Calculated properties

Formula; Space group; System; experiment; Theory; Result
SnCdCu2O4; C2/m; ε_biax = +2% in the (001) plane; -; DFT-PBEsol; theoretical bandgap 0.0 eV
W2S3Se; P-3m1; -; -; PBE+D3(BJ); theoretical lowest direct bandgap 1.690 eV
LaIBr; P63mc; -; -; PBE+D3(BJ); energy relative to the P-6m2 ordering -1.363 meV/atom
Fe2O3; R-3c; +2% biaxial strain in the (0001) plane; -; DFT-PBEsol; strain perpendicular to the (0001) plane -2.354 %
TiSO5; Pnma; external pressure of 3 GPa; "TiSO5 (orthorhombic, Pmn21) at ambient pressure: density = 2.96 g/cm³; TiSO5 (Pnma): a = 10.953, b = 5.152, c = 6.426 Å (298 K, diffraction, on the paper's own axes)"; DFT-PBEsol; "a 11.04 Å; b-axis lattice constant 5.200 Å; c-axis length 6.512 Å; mass density 2.842 g/cm3; average distance from each atom to its closest neighbor 1.555 Å; minimum distance from Ti to its nearest neighbors 1.774 Å"
Cd5SSe2Te2; Imm2; -; -; PET-OMAD-S+D3(BJ) (machine-learned potential); "shear modulus (VRH average) 13.77 GPa; VRH-averaged elastic modulus E 38.01 GPa; Poisson's ratio (Voigt–Reuss–Hill average) 0.380; vL (polycrystal) 3.499 km s⁻¹; speed of sound (shear waves, polycrystal) 1.538 km s⁻¹; elastic-constant Debye temperature TD 168.8 K"
Ca3ZrSn2O9; Cmmm; -; -; MACE-MPA-0 (machine-learned potential); volume 14 Å³/atom
Ru3NbTaTi; Amm2; ε_biax = -1.2% in the (010) plane; -; DFT-r2SCAN; "maximum first-shell bond length around titanium 2.701 Å; strain perpendicular to the (010) plane 1.206 %"